STF-type SiO2 at 309 K and 1 bar, 10% SF6 in N2; our DFT code (PBE-D4); selectivity factor 1370
tetragonal Na$_2$Hf$_3$Pd$_5$ in P4mm; r2SCAN+rVV10; enthalpy of formation -0.56 eV/atom
B2 PdCu in Pm-3m; r²SCAN; net spin moment 0.00 μ_B/atom
trigonal Ba$_2$Pt in P-3m1; GGA-PBE; enthalpy of formation -0.67 eV/atom
rutile SnO$_2$ in P4$_2$/mnm; r2SCAN+rVV10; crystallographic density D$_x$ 6.95 g/cc; decomposition energy (negative if stable) -548 meV per atom; atomization energy per atom 5.01 eV/atom [expt.: density = 7 g/cm³ (tetragonal), cohesive energy = 1381.1 kJ/mol (enthalpy of atomisation at 298.15 K)]
rock-salt LaS; r²SCAN; mean specific surface energy of the Wulff polyhedron 0.64 J/m^2; proportion of the equilibrium particle surface occupied by the dominant facet type 100 %; equilibrium crystal shape (ECS) flatness 1; elongation of the Wulff polyhedron 1; E$_f$ of a 5 nm nanoparticle -2.284 eV/atom
hexagonal CdB$_2$O$_4$ in P6$_3$; r2SCAN+U, scaled to measurement; Mn²⁺ emission energy (r2SCAN+U) 2.24 eV
monoclinic Bi$_2$Pd$_2$Pt$_7$Te$_6$ in Cm; r2SCAN+rVV10; atomic volume 22.6 A^3/atom
Si: silicon with 2 C, 1 Ge and 1 H added, and 1 Si removed, in charge state −1, structure e996e9; our DFT code (PBEsol); ΔE vs. initial structure -0.40 eV
(010) orthorhombic ZnTiN$_2$ surface in Pmc2$_1$; band alignment in G0W0 (on r2SCAN's bands); G₀W₀ ionisation potential (IP) 6.64 eV; electron affinity χ of the lowest-energy surface from G_0W_0 3.17 eV
monoclinic USiAs in P2$_1$/m; r²SCAN; net spin moment 0.00 μ_B/atom
Ru: the Ru(0001) surface with 1 Cl, 1 O and 2 H added, structure 6dd0ca; our DFT code (PBEsol); ΔE vs. initial structure -0.15 eV
hexagonal FeWN$_2$ in P6$_3$/mmc; r²SCAN; largest local moment 3.41 μB; saturation magnetisation μ_0M_s 1.19 T; magnitude of the spin polarisation P at the Fermi energy 100 %; lowest energy among non-FM spin configurations, referenced to FM 18 meV per magnetic atom
monoclinic Sr(OH)Br in C2/m; r²SCAN; crystallographic density D$_x$ 3.69 g/cc; decomposition energy (negative if stable) -59 meV per atom; atomization energy per atom 4.28 eV/atom
BaPbTi2O6 in Amm2; HSE; calculated direct gap E$_g$^dir 3.00 eV
monoclinic LaVO$_4$ in P2$_1$/c; r²SCAN; crystallographic density D$_x$ 5.04 g/cc; decomposition energy (negative if stable) 10 meV per atom; atomization energy per atom 6.60 eV/atom
TmCuAs2 in I4/mmm, (114) surface; learned potential, on a structure that it relaxed and DFT didn't; MLIP adsorption energy of H (MLIP-relaxed structure, no DFT relaxation) -0.28 eV; adsorption energy of CH$_3$ predicted by a machine-learned interatomic potential on its own optimized structure, with no DFT optimization 0.71 eV; MLIP adsorption energy of H relative to that of CH$_3$ (MLIP-relaxed structure, no DFT relaxation) -0.99 eV
rhombohedral KLuS$_2$ in R-3m; r²SCAN; enthalpy of formation -2.14 eV/atom
hexagonal GdNi$_5$ in P6/mmm; r²SCAN; atomic volume 13.3 A^3/atom [expt.: volume = 13.79 Å³/atom (diffraction)]
monoclinic Ca$_5$S$_3$Cl$_4$ in C2/m, sodium substituting for calcium; the study of a defect (r2SCAN, against HSE06's band edges, with one trapped carrier's self-interaction removed); ΔE$_f$ of the defect at midgap under optimal growth conditions for its formation -0.11 eV
orthorhombic Mg$_2$NbIr$_3$Sb$_3$ in Imm2; r²SCAN; calculated electronic band gap 0.00 eV
rock-salt YBi in Fm-3m; r2SCAN+rVV10; enthalpy of formation -1.14 eV/atom [expt.: formation enthalpy = -0.954 eV/atom (NaCl type)]
hexagonal Hf$_4$NS in P-6m2; r²SCAN; atomic volume 17.3 A^3/atom
RuH in Fm-3m; r2SCAN+rVV10; crystallographic density D$_x$ 10.92 g/cc; decomposition energy (negative if stable) 131 meV per atom; atomization energy per atom 4.39 eV/atom; density of states at the Fermi level 0.53 per eV per atom
PuNi3-type YNi$_3$; r²SCAN; largest local moment 0.38 μB; saturation magnetisation μ_0M_s 0.14 T; magnitude of the spin polarisation P at the Fermi energy 36 %; lowest energy among non-FM spin configurations, referenced to FM 4 meV per magnetic atom [expt.: ordered moment = 0.073 μB (for Ni, neutron diffraction), saturation moment per atom = 0.03 μB (magnetic measurement)]
Si:Ga (N_Ga = 10^19.55 cm⁻³, T$_{growth}$ = 900 °C); VASP (PBEsol); log₁₀ of the hole density in cm⁻³ 19.55; log10 of the compensating charge concentration in cm⁻³ 12.96; decimal logarithm of the solubility in atoms per cubic centimetre 19.88
orthorhombic ThMgAg$_2$Pb$_2$ in Pmn2$_1$; r²SCAN; net spin moment 0.00 μ_B/atom
AlSb:Zn ([Zn] = 10^19.7 cm⁻³, growth temperature 900 °C, anion share 0.7); VASP (PBEsol with hybrid band edges); log₁₀ of the hole density in cm⁻³ 19.69; acceptor level E$_A$ 0.0335 eV; supersaturation (μ − μ$_{sat}$) -0.174 eV
H-terminated diamond (111); VASP (PBE); reaction energy for surface grafting 0.000 eV per site; electron affinity -0.868 eV
tetragonal CsCaPt$_5$Sb$_2$ in P4/mmm; r2SCAN+rVV10; crystallographic density D$_x$ 11.23 g/cc; atomization energy per atom 4.97 eV/atom; density of states at the Fermi level 0.436 per eV per atom
SrOsO5 in P4/nmm; r2SCAN+rVV10; crystallographic density D$_x$ 5.68 g/cc; atomization energy per atom 5.25 eV/atom
GaAs, doped with 10^18.7 cm⁻³ Zn, grown at 800 °C with anion share 0.3; our DFT code (r2SCAN) (remark: in holes, at the solubility limit); common logarithm of the doping limit per cubic centimetre 20.37